r2SCAN+D3(BJ) run on 1T-TaSe2, +0.8% uniaxial strain along [11-20] finished: atomic volume = 22.1 Å3/atom [expt.: unstrained TaSe2 (P63/mmc): volume = 21.75 Å³/atom (diffraction)]
HSE run on orthorhombic La6SnPbO4 [Cmmm] finished: density of electronic states g(E) within roughly 0.4 eV on either side of the Fermi level = 0.312 states/eV per atom, Γ-point frequency of the computational cell's topmost phonon branch = 376.5 cm-1
HSE run on tetragonal LaPdMnGe2 [I-4m2] finished: density of electronic states g(E) within roughly 0.2 eV on either side of the Fermi level = 0.241 states/eV per atom, degree of spin polarisation around EF = 13.00 %, largest on-site spin moment = 4.300 μB
HISS run on β-ZrSi, +1.2% uniaxial strain along [010] finished: atomic volume = 17.5 Å3/atom [expt.: unstrained ZrSi (Cmcm): volume = 17.49 Å³/atom (diffraction)]
MACE-MPA-0 (machine-learned potential) run on monoclinic BaSrLaNbO6 [Cm] finished: Γ-point frequency of the computational cell's topmost phonon branch = 714.4 cm-1
TASK run on L21 TiCo2Al, +3.6% biaxial strain in the (001) plane (remark: doubtful) finished: magnetization M = 0.25 μB/atom [expt.: unstrained TiCo2Al (L2_1, Fm-3m): saturation moment per atom = 0.177 μB]
HSE12s run on monoclinic NiRu3 [C2/m] finished: density of electronic states g(E) within roughly 0.2 eV on either side of the Fermi level = 0.854 states/eV per atom, Fermi velocity averaged over the Fermi surface = 5.100 10⁵ m/s
LDA run on tetragonal Cs4TlCl5 [I4], -1.2% uniaxial strain along [100] finished: atomic volume = 36.7 Å3/atom
LDA run on cubic TaNi4Ga [F-43m] finished: density of electronic states g(E) within roughly 0.2 eV on either side of the Fermi level = 0.930 states/eV per atom
GGA-PBEsol run on trigonal Sr3Au2Mg2P4 [P-3m1] finished: elastic stiffness c44 = 39.66 GPa, Poisson's ratio (Hill) = 0.234, isotropic aggregate VP = 4.700 km s⁻¹, isotropic aggregate VS = 2.769 km s⁻¹, elastic Debye temperature θD = 323.2 K
GGA-PBEsol run on tetragonal SrPbS2 [P4/mmm] finished: conduction-band effective mass = 0.15 m_e
GGA-PBEsol run on monoclinic CdPb2HgS3Se [Pm] finished: softest optical mode frequency at q = 0 (negative if unstable) = 11.85 cm-1
HSE run on orthorhombic FrLiHgTeSe [C222_1] (remark: doubtful: it includes the strain energy of another functional's geometry) finished: ΔH_mix relative to FrLiHgSe2 (I-4m2) and FrLiHgTe2 (I-4m2) = 7.092 meV per atom
r²SCAN run on Hf2Zn3Ga [Pmm2] finished: atomic volume = 16.5 Å3/atom
GGA-PBEsol run on rhombohedral HfZrCN [R3m] finished: intrinsic resistivity at 300 K = 11.0 μΩ cm
GGA-PBEsol run on Pb4CdSTe4 [R-3m] finished: length of lattice vector a = 4.420 angstrom, c-axis length = 53.91 angstrom, calculated density = 8.105 g/cm³, mean nearest-neighbour distance = 3.080 angstrom
GGA-PBEsol run on tetragonal CdSiSb2 [I-42d] finished: elastic stiffness c33 = 68.59 GPa, elastic stiffness c44 = 32.55 GPa, Poisson's ratio (Hill) = 0.296, isotropic aggregate VP = 3.958 km s⁻¹, isotropic aggregate VS = 2.131 km s⁻¹, elastic Debye temperature θD = 228.3 K
HSE06+D3(BJ) run on Hf2TaMoS4Se4 [C2/m] (remark: not the ground state) finished: magnetization M = 0.24 μB/atom
DD-r2SCANH run on orthorhombic CsBrF2 [Pnnm], at 8 GPa finished: calculated bandgap = 6.79 eV
GGA-PBEsol run on rhombohedral Al4NP3 [R3m] finished: hole effective mass (harmonic mean over directions) = 0.352 m_e, isotropic shear modulus μ (Hill approximation) = 44.12 GPa, Young's modulus E in the Hill approximation = 115.0 GPa, elastic stiffness c11 = 152.4 GPa, elastic stiffness c12 = 69.13 GPa
TM run on AgPd [I41/amd] finished: density of electronic states g(E) within roughly 0.2 eV on either side of the Fermi level = 0.352 states/eV per atom
r²SCAN run on MgCdHg2Te4 [Cm] finished: ΔEf = -0.50 eV per atom
HSE run on tetragonal Sn8CSi [I-4] finished: softest optical mode frequency at q = 0 (negative if unstable) = 55.88 cm-1
vdW-DF-C09 run on monoclinic Nb4C2SeSTe2 [Cm], +1.5% biaxial strain in the (100) plane, other dimensions held finished: density of electronic states g(E) within roughly 0.2 eV on either side of the Fermi level = 0.196 states/eV per atom
r2SCAN+D4 run on RbAcS2 [P63/mmc] finished: ΔEf = -2.23 eV per atom
HSE run on cubic Cu3N [Pm-3m], +2.4% biaxial strain in the (110) plane finished: calculated Eg (direct) = 1.567 eV, strain-induced change in total energy = 7.870 meV per atom, average in-plane stress (σxx + σyy)/2 (tensile > 0) = 3.698 GPa [expt.: Cu3N (cubic anti-ReO3, Pm-3m): smallest direct gap = 1.68 eV (film, 300 K, FTIR transmission and reflection)]
vdW-DF2 run on cubic InN (remark: without LO-TO splitting) finished: highest Γ-point phonon frequency = 407 cm-1 [expt.: InN (F-43m): highest zone-centre phonon = 457 cm⁻¹ (film, Raman scattering)]
r²SCAN run on tetragonal MgInAlS4 [I-4] finished: Γ-point frequency of the computational cell's topmost phonon branch = 449.6 cm-1
GGA-PBEsol run on tetragonal SrGe3Si [I4mm] finished: ΔEf = -0.22 eV per atom
HISS run on orthorhombic ordered Sn0.25Ge0.125Si0.625 [Pmm2] finished: bulk elastic modulus = 84 GPa
GGA-PBEsol run on trigonal Fe2Co3Sn [P-3m1] finished: isotropic aggregate VS = 2.751 km s⁻¹, elastic Debye temperature θD = 398.2 K
mBEEF run on tetragonal CoCuSn4 [P4/mmm] finished: ΔEf = -0.06 eV per atom